Calculated properties

1. CuAu-ordered CuInTe2 (P-4m2): r2SCAN+rVV10 bulk elastic modulus 52 GPa [measured: CuInTe2 (I-42d): bulk modulus = 36 GPa]
2. B8Ba23HgO24Sb8 (P3m1), (11-20) surface: r²SCAN surface energy 0.92 J m-2
3. BiInO4 (P2/c): r²SCAN crystallographic density D_x 8.22 g/cm3, decomposition energy (negative if stable) 28 meV atom⁻¹, E_coh per atom 3.97 eV/atom
4. BaNb7O9 (P4/mmm): r²SCAN magnetic moment per atom 0.00 μB/atom
5. La5O12Ta2 (C2/m): HSE06 computed minimum direct band gap 1.69 eV
6. SnO2 (stannic oxide) (P-3m1): r2SCAN+rVV10 modulus of elasticity in shear 41 GPa, E 104 GPa [measured: SnO2 (P42/mnm): shear modulus = 98 GPa (polycrystal, ultrasonic), Young's modulus = 263 GPa (298 K)]
7. P2S6Sr2 (P21/c): r2SCAN+rVV10 bulk elastic modulus 36 GPa
8. Magnéli phase O13Ti7: r2SCAN+U (remark: the magnetic order is undecided) site magnetic moment (max.) 0.58 μ_B, saturation magnetic polarisation J_s 0.05 T, energy advantage of parallel spin alignment over the best alternative arrangement -3 meV per magnetic atom
9. C6Zr7 (R-3m): r²SCAN (remark: the magnetic order is undecided) magnetic moment per atom 0.00 μB/atom
10. CaClNSr (R3m): r2SCAN+rVV10 modulus of elasticity in shear 39 GPa, E 95 GPa
11. Nb4O12Sr3 (Cmmm): r²SCAN magnetic moment per atom 0.00 μB/atom
12. Ba8GdNaO32Sr6 (P1): r²SCAN atomic volume 15.6 Å³ per atom